Simulation summary

## 1T-TaS₂ (space group P3̄m1)
PBE+D3(BJ) results
density of states within about 0.2 eV of the Fermi level: 0.468 states/eV per atom
mean Fermi velocity: 5.560 10⁵ m/s
Drude plasma energy (mean over directions): 4.847 eV
Drude plasma energy (in the basal plane): 5.662 eV
Drude plasma energy (along c): 2.523 eV
resistivity times mean free path, ρλ (mean over directions): 12.68 10⁻¹⁶ Ω m²
lab value: TaS2 (P63/mmc): plasma energy = 2.98 eV (single crystal, in the basal plane, in-plane reflectivity), plasma energy = 2.98 eV (roughly, in the basal plane, from the integrated optical conductivity, on a single crystal)

## MoFeB₂ (space group Pmc2₁), (100) plane strained biaxially by -2%
DFT (PBEsol) results
density of states within about 0.2 eV of the Fermi level: 0.607 states/eV per atom
spin polarisation near the Fermi level: -38.15 %
largest spin moment on one atom: 1.375 μB
energy relative to the unstrained cell: 13.92 meV/atom
mean in-plane stress, positive in tension: -12.22 GPa

## CuSbSe₂ (space group R3̄m)
PBE+D3(BJ) results
density of states within about 0.2 eV of the Fermi level: 0.234 states/eV per atom
mean Fermi velocity: 6.266 10⁵ m/s

## TaVCN (space group P4/mmm)
DFT (PBE) results
density of states within about 0.2 eV of the Fermi level: 0.569 states/eV per atom
mean Fermi velocity: 5.074 10⁵ m/s

## anti-rutile Ti₂N, +1% biaxial strain parallel to (001), zero out-of-plane strain
SCAN results
density of states within about 0.2 eV of the Fermi level: 0.472 states/eV per atom

## Ni₂P (space group P6̄2m)
RPBE results
density of states within about 0.2 eV of the Fermi level: 0.637 states/eV per atom

## TaMoN (space group P4/nmm), (110) plane strained biaxially by -2.25%
DFT (PBEsol) results
density of states within about 0.2 eV of the Fermi level: 0.250 states/eV per atom
energy relative to the unstrained cell: 29.71 meV/atom
mean in-plane stress, positive in tension: -18.25 GPa

## CaScSi (space group P4/nmm)
DFT (PBEsol) results
density of states within about 0.2 eV of the Fermi level: 1.160 states/eV per atom

## CuBiO₂ (space group P4mm)
DFT (r2SCAN) results
density of states within about 0.2 eV of the Fermi level: 0.175 states/eV per atom
mean Fermi velocity: 5.291 10⁵ m/s

## HfTa (space group Cmmm), applied [001]–[010] shear of +4.5%
DFT (PBE) results
density of states within about 0.2 eV of the Fermi level: 1.695 states/eV per atom
mean Fermi velocity: 4.010 10⁵ m/s
energy relative to the unstrained cell: 1.557 meV/atom
shear stress: 0.486 GPa

## Ru₂RhNi (space group P2/m), at p = 5 GPa
revTPSS results
density of states within about 0.2 eV of the Fermi level: 1.256 states/eV per atom
mean Fermi velocity: 3.708 10⁵ m/s

## PtNi2 (space group I4/mmm)
DFT (r2SCAN) results
density of states within about 0.2 eV of the Fermi level: 1.124 states/eV per atom
mean Fermi velocity: 3.489 10⁵ m/s
spin polarisation near the Fermi level: -68.96 %
largest spin moment on one atom: 0.872 μB